Simulation summary

hexagonal Zn2Ni3La (P6/mmm); HSE; mean atomic volume 15 Å³ per atom
Hf3S3Se2Te (Cm); rVV10; mean atomic volume 25 Å³ per atom
Ba3Zn2 (P-3m1); AM05; mean atomic volume 39 Å³ per atom
orthorhombic V3CN2 (Immm); r²SCAN; mean atomic volume 9 Å³ per atom
triclinic ScTe2 (P-1); r²SCAN; mean atomic volume 31 Å³ per atom
alpha-iron disilicide; DFT-LDA; mean atomic volume 12 Å³ per atom; vs lab value: volume = 12.47 Å³/atom (diffraction)
tetragonal CuSbN2 (I-42d); GAM; mean atomic volume 14 Å³ per atom
tetragonal ZnBeSi2As4 (I-4); PET-MAD-S 1.6 (machine-learned potential); mean atomic volume 20 Å³ per atom